First-principles data

Q: What does PBEsol give for Zn2HfSnO6 (P21/c) (-1.5% biaxial strain in the (010) plane)?
A: The volume per atom is 10.9 Å3/atom.

Q: What does PBE give for tetragonal intermetallic MnFe6Co (P4/mmm) (under biaxial strain of -0.5% in the (001) plane)?
A: The density of states N(E) averaged over approximately EF ± 0.2 eV is 0.850 states/eV per atom, the spin polarization near the Fermi level is 27.08 %, the largest local spin magnetic moment μ_spin is 2.336 μ_B, the total energy per atom referenced to zero strain is 0.471 meV per atom and the average in-plane normal stress (+ tensile, − compressive) is -1.268 GPa.

Q: What does PBEsol give for tetragonal GaGe (gallium germanide) (I-4m2)?
A: The density of states N(E) averaged over approximately EF ± 0.2 eV is 0.440 states/eV per atom and the mean Fermi velocity ⟨vF⟩ is 11.27 10⁵ m/s.

Q: What does GW (G0W0 from PBE) give for KI (Fm-3m)?
A: The computed minimum direct band gap is 6.007 eV.
In experiments on it, the band gap is 6.0 eV (rocksalt).

Q: What does HSE06 give for tetragonal TaVO5 (tantalum vanadium oxide) (I4mm)?
A: The computed minimum direct band gap is 1.310 eV.

Task: estimate the LDA result for hexagonal Os (P63/mmc).
Answer: volume per atom 13.7 Å3/atom
When Os (P63/mmc) is measured, the volume is 13.99 Å³/atom (diffraction).

Q: What does MACE-MPA-0 (machine-learned potential) give for monoclinic Hf5NbN6 (hafnium niobium nitride) (C2/m)?
A: The volume per atom is 11.6 Å3/atom.

Task: estimate the PBE+rVV10L result for ZrMoN2 (R-3m).
Answer: computed E_gap 0.00 eV